orthorhombic TaCr2Co5 (Cmmm, no. 65) was studied in WC, where its N(E) within ~0.2 eV of EF equals 1.164 states/eV per atom. Within HSE06, CaPbHgO2Cl2 (Cm) is found to have an average nearest-neighbor distance at the 3-coordinate Ca site of 2.374 angstrom. tetragonal CrAu6In (P4/mmm, no. 123) (magnetic moments reversed on every other (100) plane) was studied in r2SCAN, where its N(E) within ~0.4 eV of EF equals 0.372 states/eV per atom, its maximum site-projected spin moment equals 3.966 μB and its total energy with respect to the ferromagnetically initialized calculation equals 21.75 meV per Cr atom. Within HSE06, ZrSnS2Se2 (C2/m) (remark: doubtful) is found to have a theoretical electronic band gap of 0.22 eV. tetragonal LaPdSn2 (P4/nmm, no. 129) was studied in PBEsol, where its ΔEf equals -0.71 eV atom⁻¹. Within EAM (force field), rhombohedral PdAu (R-3m, no. 166) ((11-20) in-plane biaxial strain of -3%) is found to have an energy relative to the unstrained structure of 17.74 meV/atom and an avg. in-plane stress (+ = tension) of -5.761 GPa. Within rSCAN, hexagonal Hf3Nb3Ge2Si (P-62m, no. 189) is found to have a volume of 18.0 Å³ per atom. Within r2SCAN, monoclinic HgSbSe2I (C2/m, no. 12) is found to have a ΔEf of -0.33 eV atom⁻¹. tetragonal Mn2Zr2CSi2 (I4/mmm, no. 139) was studied in LDA, where its net spin moment equals 0.22 μ_B/atom. monoclinic Sc4SiGe3 (Cm, no. 8) was studied in PBEsol, where its bulk modulus B equals 101 GPa. Within r2SCAN+D3(BJ), rhombohedral C6H18B3Cl6N3Si3 (R3c, no. 161) is found to have a volume of 12.7 Å³ per atom. As measured, it has a volume of 13.68 Å³/atom (diffraction). Within HSE06, FeB-type TiSi (Pnma) (+3.6% shear strain between [001] and [100]) is found to have a N(E) within ~0.2 eV of EF of 0.211 states/eV per atom. Within r2SCAN, orthorhombic Hf3TiAu6 (Amm2, no. 38) is found to have a N(E) within ~0.2 eV of EF of 0.513 states/eV per atom, a DOS spin polarization near EF of -1.39 % and a maximum site-projected spin moment of 1.030 μB. orthorhombic chlorine (Cl) (Cmce, no. 64) (3 GPa) was studied in vdW-DF-cx (remark: without LO-TO splitting), where its ω_max(Γ) equals 431 cm-1. Experiment gives Cl (Cmce) at ambient pressure a highest zone-centre phonon of 539 cm⁻¹ (Raman spectroscopy). Within HSE06, hexagonal RbAlAsH (P63mc, no. 186) (constrained to the RbAlPH lattice) is found to have a bulk modulus B of 48 GPa. Within r2SCAN+D3(BJ), monoclinic Mo2Re2S5TeSe2 (Pm, no. 6) is found to have a N(E) within ~0.4 eV of EF of 0.420 states/eV per atom.